optB88-vdW gives AgZnInS3 (No. 8) (remark: without LO-TO splitting) a maximum zone-center phonon frequency (no LO-TO splitting) of 330 cm⁻¹.
PBE0 predicts that LiO (No. 12) has a calculated electronic band gap of 5.63 eV. Measurements on LiO (P63/mmc) find an optical gap of 3.0 eV (powder, 295 K, UV/Vis diffuse reflectance).
SevenNet-l3i5+D3(BJ) (machine-learned potential) predicts that BaSb2B2O7 (No. 155) has a volume per atom of 14.0 Å³/atom.
PBEsol+DMFT gives MoAs (No. 187) a largest long-lived d-shell local moment in the paramagnetic state of 0.087 μ_B, a largest instantaneous d-shell moment m_inst of 1.748 μ_B and an effective mass enhancement of 1.117.
LC-ωPBE gives K3VO4 (No. 121) (under biaxial strain of +2% in the (001) plane, other dimensions fixed) a calculated minimum vertical band gap of 10.52 eV.
mBEEF gives TaZrB4 (No. 191) a formation energy per atom of -0.82 eV/atom.
r2SCAN meta-GGA gives WSnO4 (No. 52) (biaxial ε_∥ = +2.25%, (100) plane) a volume per atom of 14.2 Å³/atom. Measurements on unstrained WSnO4 (Pnna) find a volume of 13.65 Å³/atom (diffraction).
HSE06 hybrid DFT predicts that L10 TiAl (+3.6% [001]/[110] shear strain) has a minimum optical phonon frequency ω_min at the Γ point (imaginary modes negative) of 263.4 cm⁻¹.
PET-MAD-S 1.6 (machine-learned potential) gives Ta2V2GeSi (P4mm) a volume per atom of 14.8 Å³/atom.
PET-OMAD-S (machine-learned potential) gives ordered Mg0.25Cd0.75S (No. 160) (biaxial ε_∥ = -4.5%, (10-10) plane) an E_strain of 23.54 meV/atom and an avg. in-plane stress (+ = tension) of -3.488 GPa.
PBEsol+SOC gives Ti3O4 (I4/mmm) a density of states within about 0.2 eV of the Fermi energy of 0.320 states/eV per atom.
r2SCAN meta-GGA predicts that ScCo2Zr (Fm-3m) has a calculated electronic band gap of 0.00 eV.
GGA-PBEsol gives Cd2AgSn (No. 216) (remark: without LO-TO splitting) a maximum zone-center phonon frequency (no LO-TO splitting) of 97 cm⁻¹.
HSE06 hybrid DFT gives Mo3Ag (No. 223) a formation energy per atom of 0.53 eV/atom.
r2SCAN+rVV10 predicts that Ni6SiAs (No. 123) (remark: doubtful: the average over energy may be far from the value at the Fermi level itself, and can even change the other way) has a density of states within about 0.2 eV of the Fermi energy of 0.581 states/eV per atom.
HSE06 hybrid DFT predicts that Al6P3SbAs2 (No. 8) has a calculated electronic band gap of 1.77 eV.